Calculations on BaSrSbCl in R3m, #160 with GGA-PBEsol yield an enthalpy of formation of -1.60 eV per atom.
Calculations on Sb2Te3 in P-3m1 with HSE06+D3 yield a lattice constant a of 4.242 angstrom, a c of 10.58 angstrom, a crystallographic density Dx of 6.308 g/cm3, a nearest-neighbor distance averaged over all atoms of 3.009 angstrom, a minimum distance from Te to its nearest neighbors of 2.975 angstrom and a d_max from Te to its first coordination shell of 3.146 angstrom. Measurements on Sb2Te3 (R-3m) find a density of 6.49 g/cm³.
With GGA-PBEsol, we obtain for Zn4P in Pm-3m, #221 a crystallographic density Dx of 4.892 g/cm3, a nearest-neighbor distance averaged over all atoms of 2.507 angstrom, a lattice constant a of 4.631 angstrom and a P-site bond length averaged over the 6 nearest neighbours of 2.315 angstrom.
With r2SCAN+rVV10, we obtain for CrAu2 in I4/mmm (+1.2% uniaxial strain along [001]) a mean density of states in a window of roughly ±0.4 eV centred on EF of 0.504 states/eV per atom, a maximum local spin moment of 3.768 μB, an orbital contribution to the magnetic moment of the most magnetic element of -0.040 μB, an E_strain of 1.062 meV/atom and an axial stress under uniaxial loading (tensile positive) of 1.719 GPa.
With GFN1-xTB (tight binding), we obtain for Sn4Si3Ge in P3m1, #156 ((0001) in-plane biaxial strain of -1.5%) an atomic volume of 27.1 Å^3/atom.
Calculations on Co2Pt5Ir3Si5 in R3m with r²SCAN yield an enthalpy of formation of -0.06 eV per atom.
With HSE06, we obtain for RbCuScF6 in P312, #149 (same cell size and shape as RbCuAlF6) a magnetization M of 0.11 μB/atom.
With SCAN+rVV10, we obtain for Sn in C2/m, #12 a mean density of states in a window of roughly ±0.2 eV centred on EF of 0.082 states/eV per atom.
Calculations on WC in P6_3/mmc, #194 with HSE06 yield a calculated band-gap energy of 0.00 eV. In the lab, WC (P-6m2) shows a band gap of 0 eV (a metal, no gap).
With OFR2, we obtain for HfTi7B4N4 in Cm, #8 a calculated band-gap energy of 0.00 eV.
With r²SCAN, we obtain for MgTaCo4Ga2 in P4/mmm (+2.25% uniaxial strain along [110], other dimensions held) a mean density of states in a window of roughly ±0.2 eV centred on EF of 0.504 states/eV per atom, a spin polarisation in the vicinity of the Fermi level of 39.88 %, a maximum local spin moment of 0.583 μB, an E_strain of 4.681 meV/atom and an axial stress under uniaxial loading (tensile positive) of 5.324 GPa.
With GGA-PBEsol, we obtain for ScPtNiGa in P6_3mc, #186 an enthalpy of formation of -0.83 eV per atom.
With r²SCAN, we obtain for CuHSe in Ama2, #40 an atomic volume of 15.3 Å^3/atom.
Calculations on zinc-blende CdS ([110]–[001] shear strain: +0.75%) with HSE06 yield a me* of 0.17 mₑ. Measurements on unstrained CdS (P63mc) find an electron mass of 0.21 m_e (average weighted mass).
Calculations on Cr3C2 in Cmcm (+3% biaxial strain in the (001) plane, other dimensions held) with GGA-PBEsol yield a mean density of states in a window of roughly ±0.2 eV centred on EF of 0.769 states/eV per atom, an E_strain of 34.52 meV/atom and an average in-plane stress (σxx + σyy)/2 (tensile > 0) of 19.95 GPa.
With PBE0, we obtain for RbPbBi in P63mc a calculated direct gap Eg,dir of 1.081 eV.
Calculations on SrRu2S6 in P-31m with GGA-PBEsol (remark: without LO-TO splitting) yield a top zone-centre optical mode of 373 cm^-1.
Calculations on Zn2CdO3 in Cmc2_1, #36 with LAK yield a calculated direct gap Eg,dir of 0.857 eV.
With SCAN0, we obtain for dry ice (CO2) a calculated direct gap Eg,dir of 9.787 eV.
Calculations on TiRh2Al in Fm-3m, #225 with LAK yield a mean density of states in a window of roughly ±0.2 eV centred on EF of 0.767 states/eV per atom and an average electron speed at the Fermi level of 2.758 10⁵ m/s.
With HSE12, we obtain for NbMoSe4 in Amm2, #38 a calculated band-gap energy of 0.00 eV.
Calculations on WNi4Al3 in I4/mmm (+2% uniaxial strain along [001]) with HSE06 yield a mean density of states in a window of roughly ±0.2 eV centred on EF of 0.363 states/eV per atom.
Calculations on NiBiNO in P4/nmm with PET-OMat-S (machine-learned potential) yield an elastic stiffness c11 of 193.4 GPa, an elastic stiffness c12 of 110.9 GPa, an elastic stiffness c13 of 53.54 GPa, an elastic stiffness c33 of 141.5 GPa and an elastic stiffness c44 of -0.37 GPa.
With GGA-PBEsol, we obtain for fcc Ir ((110) in-plane biaxial strain of -1.5%) an atomic volume of 13.8 Å^3/atom. As measured, unstrained Ir (Fm-3m) has a volume of 14.15 Å³/atom (diffraction).